Q: What does PET-MAD-S 1.6 (machine-learned potential) give for a neutral Sn vacancy (next to 3 Ge and 1 Sn) in Sn3Ge5 in P3m1 (32-atom cell, Sn-rich)?
A: The E_f is 0.7 eV.

Q: What does PBEsol give for Ge substituting for Ga (4-fold site) in GaVC2 in P3m1 (1 in 8)?
A: The cell parameter a is 3.364 Å, the lattice constant c is 9.402 Å, the mean dopant-site bond length (CN = 4) is 1.989 Å and the relative change in mean atomic volume is -0.039 %.

Q: What does PBEsol give for Al2GaIn2P5 in #8?
A: The cell parameter a is 6.893 Å, the cell length b is 19.84 Å and the lattice constant c is 3.971 Å.

Task: estimate the PBEsol result for GaSc2N3 in #164.
Answer: cell parameter a 3.128 Å and lattice constant c 7.502 Å

Task: estimate the revPBE result for TaAlPb2O6 in #225.
Answer: bulk modulus 163 GPa

Experiment gives bulk SiO2 (quartz, P3121) a band gap of 9.0 eV (approximate).
Task: estimate the LDA result for a (100) slab of low cristobalite (silica) (5.0 Å thick).
Answer: calculated band gap 6.8 eV

Q: What does PBEsol give for a neutral O interstitial in YbSi in Cmcm (32-atom cell, Si-rich)?
A: The E_f is -4.5 eV.

Task: estimate the PBEsol result for a (010) slab of AlIn2P2As in #8 (6.2 Å thick).
Answer: electron affinity χ 4.8 eV

Q: What does PBEsol+D3(BJ) give for a (11-20) slab of Cd2AsBr in #156 (6.7 Å thick)?
A: The electron affinity χ is 4.2 eV.

Q: What does r2SCAN give for a (001) slab of NiPdGeSi in #4 (5.6 Å thick)?
A: The ⟨dNN⟩ is 2.356 Å, the film thickness (nucleus to nucleus) is 4.102 Å and the smallest interatomic separation is 2.327 Å.

Measurements on Sb2SeTe2 (R-3m) find a volume of 30.32 Å³/atom (302 K, diffraction).
Task: estimate the LDA result for Sb2SeTe2 in #160.
Answer: volume 29 Å3/atom

Q: What does PBE give for a (100) slab of Al2GaInN4 in #82 (11.4 Å thick) (remark: doubtful: it includes the strain energy of another functional's geometry)?
A: The surface energy is 2.4 J m-2.

As measured, AlCu (body-centered orthorhombic) has a density of 5.13 g/cm³.
Q: What does PBEsol give for AlCu in R-3m?
A: The cell parameter a is 2.756 Å, the lattice constant c is 12.23 Å, the theoretical density is 5.607 g/cm³, the ⟨dNN⟩ is 2.586 Å and the smallest interatomic separation is 2.586 Å.

Q: What does r2SCAN give for the (100) surface of SnGeO4 in P-421m (6.9 Å film)?
A: The surface energy is 1.3 J m-2.

Q: What does PBE give for a (001) film of GeO2 (about 7 Å thick, with Nb for the outermost Ge)?
A: The average DOS within approximately ±0.2 eV of the Fermi level is 0.353 states/eV per atom.

Q: What does PBEsol give for Sn2In2Au in #42?
A: The bulk modulus is 56 GPa.